DFT results

(10-11)-oriented Ca2P surface [R-3m, rhombohedral], 3.5 Å film by GGA-PBEsol => workfunction 2.99 eV
(110)-oriented TiTaC surface [Imma, orthorhombic], 6.5 Å film by r²SCAN => workfunction 3.96 eV
Cd2ZnCl6 [C2/m, monoclinic] by PBE+D3(BJ) => lowest Γ-point phonon frequency excluding acoustic modes (imaginary reported as negative) 34.28 cm⁻¹
(010)-oriented ZrPtSi surface [Pnma, orthorhombic], 7.8 Å film by GGA-PBE => surface formation energy 2.25 J/m²
(11-20)-oriented ordered Ga0.25Al0.75As surface [P-3m1, trigonal], 9.3 Å film by PET-OMAD-S (machine-learned potential) => surface formation energy 0.66 J/m²
Pb4S2SeTe [R3m, rhombohedral] by BLYP (remark: doubtful) => CBM effective mass 0.16 mₑ
HfMoN2 [P-6m2] by GGA-PBE => cell parameter a 3.005 Å, cell parameter along the c axis 5.561 Å, theoretical density 11.55 g/cm³, mean nearest-neighbour (NN) spacing 2.203 Å, separation of the closest pair of atoms 2.182 Å
layered LiCoO2 [R-3m, rhombohedral], point defect Cr_Co, under +2% of biaxial strain in the (0001) plane, 1 in 13 by GGA-PBE (remark: doubtful) => substitution energy E_sub -2.28 eV
t-HfO2, neutral point defect V_Hf, 24-atom cell by LAK => calculated width of the largest electronic gap close to EF 2.966 eV, calculated occupied-unoccupied gap 1.188 eV; vs observed: undoped HfO2 (monoclinic, P21/c): band gap = 5.54 eV (single crystal, optical measurement quoted from earlier work)
ScInN2 [R-3m] by DFT-LDA => orientationally averaged effective hole mass (harmonic average) 0.406 mₑ
(110)-oriented PbBi surface [P4/mmm, tetragonal], 10.0 Å film by GGA-PBE => surface formation energy 0.32 J/m²
(100)-oriented Mg2Sn3O8 surface [C2/m, monoclinic], 9.9 Å film by PBE+D3(BJ) (remark: doubtful: it includes the strain energy of another functional's geometry) => surface formation energy 0.86 J/m²
Ru3Al [Fm-3m, cubic] by DFT-LDA => cell parameter a 5.974 Å
(110)-oriented D03-ordered Fe3Al surface, 6.1 Å film by MEAM (force field) => surface formation energy 2.10 J/m²
ordered Ge2.5Si0.5N4 [Pm, monoclinic], neutral point defect V_N (site 7 of 8), 28-atom cell, from the pure elements by PET-OMat-S (machine-learned potential) => formation energy E_f 2.31 eV
(010)-oriented CoNiGeSi surface [Pmc2_1, orthorhombic], 17.2 Å film by GGA-PBE => density of states within about 0.2 eV of the Fermi energy 0.350 states/eV per atom
(110)-oriented zinc-blende ZnS surface [F-43m, cubic], 17.0 Å film by DFT-LDA (remark: doubtful: it includes the strain energy of another functional's geometry) => surface formation energy 0.66 J/m²
SrSnP, film, in (001) orientation,, about 9 Å thick (on the ordered crystal's own axes), with In for the outermost Sn by GGA-PBEsol => mean nearest-neighbour (NN) spacing 2.696 Å, vertical distance between the top and bottom atoms 8.355 Å, distance from a substituent to the closest unsubstituted atom of the slab 2.512 Å
In5PAs4 [Cm] by mBJ => calculated width of the largest electronic gap close to EF 0.719 eV, calculated occupied-unoccupied gap 0.719 eV
MgGeO3 [Cm, monoclinic], point defect Si_Ge (6-fold site), 1 in 6 by HSE06@PBE => calculated width of the largest electronic gap close to EF 2.157 eV, calculated occupied-unoccupied gap 2.157 eV; vs observed: undoped MgGeO3 (Pbca): optical gap = 5.68 eV (polycrystal, 295 K, diffuse reflectance)
(100)-oriented YFeNiSi2 surface [I-4m2, tetragonal], 3.8 Å film by RPBE (remark: doubtful: it includes the strain energy of another functional's geometry) => surface formation energy 1.96 J/m²
(110)-oriented ordered CuIn0.5Al1.5 surface [Fmm2, orthorhombic], 6.6 Å film by PW91 (remark: doubtful: it includes the strain energy of another functional's geometry) => surface formation energy 0.95 J/m²
(100)-oriented TiNiSi2 surface [Pmn2_1, orthorhombic], 3.8 Å film by GGA-PBEsol => density of states within about 0.2 eV of the Fermi energy 0.577 states/eV per atom
(11-20)-oriented YGa2 surface [P6/mmm, hexagonal], 10.6 Å film by r²SCAN => density of states within about 0.2 eV of the Fermi energy 0.595 states/eV per atom
(110)-oriented CsCl-type NiAl surface, 10.2 Å film by GGA-PBE => workfunction 4.76 eV; vs observed: work function = 4.81 eV (CsCl structure (B2), (110) face, photoemission low-energy cutoff)
kyanite (Al2SiO5) [P-1, triclinic], point defect Mg_Al (site 2 of 4), 1 in 8 by GGA-PBEsol (remark: doubtful) => net spin magnetic moment per cell 0.445 Bohr magnetons, maximum local spin moment 0.050 Bohr magnetons
mixed-valence perovskite CsAuCl3, neutral point defect V_Cs, 30-atom cell, from the pure elements by GGA-PBEsol => formation energy E_f 4.68 eV
MoPO5 [P4/n, tetragonal], point defect Ge_P, 1 in 4 by r²SCAN (remark: doubtful: it includes the strain energy of another functional's geometry) => substitution energy E_sub 2.93 eV
YN [P6_3/mmc, hexagonal], point defect O_N, 1 in 24 by r²SCAN => cell parameter a 4.012 Å, cell parameter along the c axis 4.904 Å, ⟨d⟩ from the doped site to its 5 NNs 2.405 Å, relative change in mean atomic volume -0.306 %
(100)-oriented Ga2AlAs3 surface [I-4m2, tetragonal], 10.2 Å film by HSEsol => ionisation energy 5.55 eV
YAuZn4 [P6/mmm, hexagonal] by PET-MAD-S 1.6 (machine-learned potential) => elastic stiffness constant C44 41.41 GPa, Poisson's ratio (Hill) 0.285
(010)-oriented ordered Sn0.5Si0.5O2 surface [Cmmm, orthorhombic], 12.9 Å film by GGA-PBEsol => ionisation energy 7.32 eV